{"formula": "La2Ti3O8I2", "sg": "Pbcn", "xc": "r2SCAN+rVV10", "enthalpy of formation [eV atom⁻¹]": -3.2}
{"formula": "orthorhombic SrHfO₃", "sg": "Pnma", "xc": "r²SCAN", "calculated E_gap [eV]": 4.8, "experimental value": "SrHfO3 (Pnma): band gap 6.1 eV (film, spectroscopic ellipsometry)"}
{"formula": "LaNiAs2", "sg": "P21/m", "case": "no spin", "xc": "r²SCAN", "enthalpy of formation [eV atom⁻¹]": -1.0}
{"formula": "SbHPOBr₃F₆", "sg": "Pnma", "xc": "r2SCAN+rVV10", "ρ [g/cm3]": 3.57, "formation energy ΔE_cp relative to the most competing phases [meV atom⁻¹]": 130, "cohesive energy of the solid [eV atom⁻¹]": 3.41}
{"formula": "CuCr₂O₄", "sg": "I4₁/amd", "xc": "r2SCANh", "atomic volume [Å³/atom]": 10, "experimental value": "volume 10.13 Å³/atom (295 K, diffraction)"}
{"formula": "MnFeGa", "sg": "Pnma", "xc": "r²SCAN", "enthalpy of formation [eV atom⁻¹]": -0.2}
{"formula": "Ti₆Sn₂N", "sg": "P3̄m1", "xc": "r²SCAN", "enthalpy of formation [eV atom⁻¹]": -0.8}
{"formula": "Zr₂₃S₃₂", "sg": "P1", "xc": "r²SCAN", "ρ [g/cm3]": 4.65, "formation energy ΔE_cp relative to the most competing phases [meV atom⁻¹]": 58, "cohesive energy of the solid [eV atom⁻¹]": 5.91, "electronic DOS g(E_F) [per eV per atom]": 0.29}
{"formula": "LaCo₂Ge₂", "sg": "I4/mmm", "xc": "r²SCAN", "largest local moment [Bohr magnetons]": 1.15, "volume magnetization μ_0M [T]": 0.00, "absolute spin polarisation at the Fermi level [%]": 0.00, "lowest energy among non-FM spin configurations, referenced to FM [meV per magnetic atom]": -25}
{"formula": "Nb3Se4", "sg": "P63/m", "xc": "r²SCAN", "atomic volume [Å³/atom]": 22, "experimental value": "volume 21.48 Å³/atom (diffraction)"}
{"formula": "MnOs", "sg": "Pmma", "xc": "r²SCAN", "ρ [g/cm3]": 15.15, "formation energy ΔE_cp relative to the most competing phases [meV atom⁻¹]": 48, "cohesive energy of the solid [eV atom⁻¹]": 5.73, "electronic DOS g(E_F) [per eV per atom]": 0.66}
{"formula": "Sc₃Au₄Zn₂", "sg": "I4/mmm", "xc": "r²SCAN", "shear elastic modulus [GPa]": 45, "E-modulus [GPa]": 120}
{"formula": "NaAl(SO₄)₂", "sg": "C2/m", "xc": "r2SCAN+rVV10", "magnetization M [μB/atom]": 0.0}
{"formula": "BeZnGe₂As₄", "sg": "I4̄", "xc": "DD-RSH-CAM with spin-orbit coupling", "calculated difference between the lowest direct and fundamental band gaps (E_dir − E_g) in DD-RSH-CAM [eV]": 0.31}
{"formula": "florenskyite (TiFeP)", "xc": "r²SCAN", "enthalpy of formation [eV atom⁻¹]": -1.0}
{"formula": "columbite MnNb₂O₆", "case": "double counting: following, bands: r2scan, kelvin: 600", "xc": "r2SCAN+DMFT at 600 K with no U on the anions", "relative DMFT spectral weight of the magnetic ions at the poorer gap edge (taken as 0 for no gap or a gap set by a wide band) [%]": 2}
{"formula": "LuSc₃Mn₄Si₄", "sg": "Pm", "xc": "r²SCAN", "shear elastic modulus [GPa]": 71, "E-modulus [GPa]": 169}
{"formula": "RbNaPbO₃", "sg": "Cmcm", "xc": "r2SCAN+rVV10", "calculated smallest valence-to-conduction band separation at the same k-point [eV]": 1.67}
{"formula": "Ca3Al2N4", "sg": "C2/c", "xc": "r²SCAN", "magnetization M [μB/atom]": 0.0}
{"formula": "Au₂ZrAl", "sg": "Fm3̄m", "xc": "r²SCAN", "ρ [g/cm3]": 11.78, "formation energy ΔE_cp relative to the most competing phases [meV atom⁻¹]": 39, "cohesive energy of the solid [eV atom⁻¹]": 4.61, "electronic DOS g(E_F) [per eV per atom]": 0.30}
{"formula": "Mg2B2O5", "sg": "P-1", "xc": "r²SCAN", "shear elastic modulus [GPa]": 66, "E-modulus [GPa]": 170, "experimental value": "Mg2B2O5 (phase not stated): Young's modulus 264.6 GPa (single crystal, whisker, along whisker axis)"}
{"formula": "chalcopyrite CdSiAs₂", "xc": "HSE06+D3", "enthalpy of formation [eV atom⁻¹]": -0.1, "experimental value": "formation enthalpy -74.5 kJ/mol"}
{"formula": "Hf₃Ni₇ (1 0 1̄)", "sg": "P1̄", "case": "spin-unpolarized", "xc": "r²SCAN", "vacuum work function [eV]": 4.3}
{"formula": "Au2RhSn", "sg": "P4/mmm", "xc": "r²SCAN", "shear elastic modulus [GPa]": 29.4, "E-modulus [GPa]": 83.2}
{"formula": "CuSCN", "sg": "P6₃mc", "xc": "r²SCAN", "shear elastic modulus [GPa]": 16, "E-modulus [GPa]": 45}
{"formula": "CdSb2O6", "sg": "P-31m", "xc": "GW (G₀W₀@r2SCAN)", "calculated E_gap [eV]": 4.0, "experimental value": "optical gap 3.48 eV (at an unstated temperature, from a diffuse-reflectance Tauc plot, on a powder)"}
{"formula": "V₄AlSn", "sg": "P4/mmm", "xc": "r²SCAN", "largest local moment [Bohr magnetons]": 1.49, "volume magnetization μ_0M [T]": 0.00, "absolute spin polarisation at the Fermi level [%]": 0.00}
{"formula": "NaPd₅Si₂ (0 1 1)", "sg": "Immm", "xc": "r²SCAN", "vacuum work function [eV]": 3.4}
{"formula": "CsRu2As2", "sg": "I4/mmm", "xc": "r²SCAN", "atomic volume [Å³/atom]": 24}
{"formula": "HfTi₂MnCo₈ (011̄2)", "sg": "R3m", "xc": "r²SCAN", "surface energy per unit area [J m⁻²]": 2.7}
{"formula": "Cs2MnF5", "sg": "P4/mmm", "xc": "r2SCAN+U", "shear elastic modulus [GPa]": 13, "E-modulus [GPa]": 33}
{"formula": "perovskite KZnF3", "sg": "Pm-3m", "xc": "G0W0 for the filled bands (from r2SCAN, with r2SCAN's spin-orbit coupling)", "calculated G₀W₀ quasiparticle band gap [eV]": 8.35, "calculated G0W0 band gap minus upper valence band width [eV]": 2.31, "upper valence bandwidth (G₀W₀) [eV]": 6.04, "calculated E_g − (E_VBM − E_outer-core) in G0W0 [eV]": -3.50, "G₀W₀ quasiparticle binding energy of the uppermost core band referenced to the top of the valence band [eV]": 11.85, "separation between the top of the outermost core band and the bottom of the band just above it [eV]": 5.81}